At the PET-MAD-S 1.6 (machine-learned potential) level, Mg<sub>3</sub>S<sub>4</sub>Zn [No. 215] shows an energy of mixing from ZnS and MgS in the F-43m structure of 8.656 meV/atom.
At the PET-OMat-S+D3(BJ) (machine-learned potential) level, Al<sub>2</sub>AsP [No. 115] (4:4 superlattice) shows a mean lattice thermal conductivity at 300 K of 37.21 W/(m K), a lattice thermal conductivity across the c axis at 300 K of 43.06 W/(m K), a lattice thermal conductivity along the c axis at 300 K of 25.51 W/(m K) and a mean lattice thermal conductivity at 300 K with a single isotope of each element of 37.21 W/(m K).
According to DFT (PBE), antifluorite ORb<sub>2</sub> [No. 225] has a calculated band gap of 1.3 eV.
At the DFT-LDA level, CsCl-type CoGa shows a volume of 11 Å³ per atom. Experiment gives CoGa (Pm-3m) a volume of 11.98 Å³/atom (diffraction).
At the DFT-LDA level, Li<sub>8</sub>O<sub>3</sub>S [No. 221] shows a calculated band gap of 3.3 eV.
At the LAK level, D022 Al<sub>3</sub>V (+3% biaxial strain in (001), no Poisson relaxation) shows a mean Fermi velocity of 2.209 10⁵ m/s.
According to DFT (PBEsol), Al<sub>2</sub>BInN<sub>4</sub> [No. 111] (uniaxially strained by +1% along [001]) has a bulk modulus of 207 GPa.
According to r2SCAN meta-GGA, Al [Fm-3m] (+0.5% biaxial strain in the (110) plane) (remark: doubtful: the k-mesh, or the interpolation on it, may be too coarse) has an electron-phonon coupling constant λ of 0.380 and an electrons' mean free path at 300 K of 26.50 nm. Measurements on unstrained Al (Fm-3m) find an electron–phonon coupling constant of 0.38 (by McMillan's formula).